{"compound": "RbLiSnCl6", "space_group": "P312, #149", "system": "at p = 3 GPa", "method": "HSE06", "calculated smallest direct gap [eV]": 4.480}
{"compound": "Ta2Ti3VC3", "space_group": "P3m1, #156", "method": "PET-OMAD-S (machine-learned potential)", "lowest optical phonon at the zone centre (negative if imaginary) [cm⁻¹]": 44.82}
{"compound": "Ru", "space_group": "R-3m", "method": "r²SCAN", "density of states within about 0.2 eV of the Fermi level [states/eV per atom]": 0.837, "mean Fermi velocity [10⁵ m/s]": 5.610, "Drude plasma energy (mean over directions) [eV]": 7.682, "Drude plasma energy (in the basal plane) [eV]": 8.578, "Drude plasma energy (along c) [eV]": 5.464, "resistivity times mean free path, ρλ (mean over directions) [10⁻¹⁶ Ω m²]": 5.489, "expt.": "Ru (P63/mmc): product of resistivity and mean free path = 5.06 10⁻¹⁶ Ω m² (film, by Fuchs' model, Fuchs-Sondheimer fit of resistivity against thickness)"}
{"compound": "Li2TlAsS4", "space_group": "I-42m", "method": "OFR2", "electron effective mass [m_e]": 1.77}
{"compound": "Ca2HgO3", "space_group": "R-3m", "method": "LDA", "calculated smallest direct gap [eV]": 2.680}
{"compound": "In2CuGa3O6", "space_group": "C2/m", "system": "-1.5% biaxial strain in the (001) plane", "method": "MACE-MPA-0 (machine-learned potential)", "remark": "without LO-TO splitting", "highest zone-center phonon [cm-1]": 608}
{"compound": "Rb2MgThSe4", "space_group": "P2/m", "method": "TASK", "electron effective mass [m_e]": 1.21}
{"compound": "HfSe2Br2", "space_group": "C2/m, #12", "method": "rVV10", "remark": "without LO-TO splitting", "highest zone-center phonon [cm-1]": 289}
{"compound": "D03 Fe3Ge", "system": "(110) biaxial strain, ε = +3%", "method": "HSE06", "remark": "doubtful: the cells may be in different spin or electronic states, so their differences needn't come from the stated change", "volume [Å³/atom]": 12.8, "expt.": "unstrained Fe3Ge (P63/mmc): volume = 12.21 Å³/atom (diffraction)"}
{"compound": "Hf2ZrTiN4", "space_group": "P-6m2, #187", "method": "PET-MAD-S 1.6 (machine-learned potential)", "volume [Å³/atom]": 11.1}
{"compound": "Ag2CdSiTe4", "space_group": "I-42m", "method": "LDA+U", "remark": "doubtful: the gap is so narrow that the bands may be crossed or inverted", "calculated band gap [eV]": 0.12}
{"compound": "YZrSn", "space_group": "P4/nmm", "method": "r²SCAN", "density [g/cm³]": 6.285, "mean distance to the nearest neighbour [Å]": 3.117, "lattice constant a [Å]": 4.380, "lattice constant c [Å]": 8.232, "mean distance from the Sn site to its 9 nearest neighbours [Å]": 3.140}
{"compound": "In4Sb3P", "space_group": "Cm, #8", "method": "HSE06", "volume [Å³/atom]": 32.4}
{"compound": "Ru3Pt2Ni", "space_group": "P4/mmm, #123", "system": "biaxially strained by +1.5% in the (100) plane, cell otherwise fixed", "method": "HSE06", "remark": "without LO-TO splitting", "highest zone-center phonon [cm-1]": 243}
{"compound": "BC8 Si", "system": "at p = 6 GPa", "method": "r²SCAN", "remark": "doubtful: differences from other cells or methods may come from unequal k-meshes, smearings or other settings; without LO-TO splitting", "highest zone-center phonon [cm-1]": 493, "expt.": "Si (diamond, Fd-3m) at ambient pressure: highest zone-centre phonon = 15.56 THz (Raman spectroscopy)"}
{"compound": "TaV2SiC4", "space_group": "P3m1, #156", "system": "(10-10) biaxial strain, ε = +2%", "method": "PBEsol", "lowest optical phonon at the zone centre (negative if imaginary) [cm⁻¹]": 71.20}
{"compound": "In6AlSb7", "space_group": "I-4m2, #119", "method": "r²SCAN", "volume [Å³/atom]": 34.3}
{"compound": "CV2", "space_group": "P-3m1, #164", "system": "+5.4% shear, axes [0001] and [1-100]", "method": "GFN1-xTB (tight binding)", "remark": "without LO-TO splitting", "highest zone-center phonon [cm-1]": 431}
{"compound": "GaAlB2N4", "space_group": "Amm2", "method": "PBEsol", "longitudinal speed of sound in a polycrystal [km/s]": 10.69, "transverse speed of sound in a polycrystal [km/s]": 6.363, "elastic Debye temperature [K]": 1039}
{"compound": "Rh2Ni4In2BC", "space_group": "I4/mmm", "method": "r²SCAN+rVV10", "volume [Å³/atom]": 12.2}
{"compound": "LaAgCdSb2", "space_group": "P3m1, #156", "system": "at p = 4 GPa", "method": "HSE06", "volume [Å³/atom]": 27.0}
{"compound": "PbGeSn2S3Se", "space_group": "Pm, #6", "method": "WC", "remark": "doubtful: it includes the strain energy of another functional's geometry", "formation energy [eV/atom]": -0.42}
{"compound": "Ru2Ga3", "space_group": "I4/mmm", "system": "+0.75% uniaxial strain along [100]", "method": "PBEsol+DMFT", "largest lasting moment of a d shell in the paramagnet [μB]": 0.050, "largest instantaneous moment of a d shell [μB]": 1.440, "mass enhancement of the quasiparticles": 1.100}
{"compound": "Ga2TeS", "space_group": "P6_3mc, #186", "method": "r²SCAN+D3(BJ)", "volume [Å³/atom]": 25.9}